RhNaF6 (space group R-3, no. 148), -2.4% biaxial (0001) strain at constant perpendicular cell length by PBEsol => magnetic moment 0.2 Bohr magnetons per atom
Gd3ScO (space group Pm-3m), +1.2% biaxial strain in the (001) plane by PBEsol+SOC (remark: not the ground state) => magnetic moment 4.3 Bohr magnetons per atom
MnCrCaP2 (space group I-4m2, no. 119), +3% biaxial (100) strain at constant perpendicular cell length by BLYP => magnetic moment 0.6 Bohr magnetons per atom
Ni2RuIrSi2 (space group P4mm, no. 99) by TPSS => magnetic moment 0.1 Bohr magnetons per atom
Al3FeZrY (space group R3m, no. 160) by PBEsol => magnetic moment 0.2 Bohr magnetons per atom
Co4La2SbAs3 (space group Amm2, no. 38) by PBEsol+SOC => magnetic moment 0.3 Bohr magnetons per atom
Pt2Co3 (space group R-3m), on the lattice of Pt2Cu3 by PBEsol => magnetic moment 1.2 Bohr magnetons per atom
AlTiIrW (space group F-43m, no. 216) by r²SCAN+SOC => magnetic moment 0.4 Bohr magnetons per atom
Mn3Si (space group Pm-3n, no. 223) by PBEsol+SOC => magnetic moment 0.4 Bohr magnetons per atom
PtNi3Co2Sc6 (space group I4mm, no. 107) by HISS => magnetic moment 0.2 Bohr magnetons per atom
cubic FeCaO3 by r²SCAN+SOC => magnetic moment 0.7 Bohr magnetons per atom
L10 FePt (space group P4/mmm) by MS-PBEl => magnetic moment 1.7 Bohr magnetons per atom [expt.: net moment 1.7 μB/atom]